First-principles data

Within RPA, Pd2HfIn (Fm-3m) (on the r2SCAN structure) is found to have a cohesive energy of 4.74 eV per atom.
In the lab, Y2Mo4O15 (P21/c) shows a band gap of 3.5 eV (monoclinic, powder, UV-vis diffuse reflectance). Within PBEsol with its own U and V, Y2Mo4O15 (P21/c) (on the r2SCAN structure) is found to have a calculated band gap of 4.00 eV.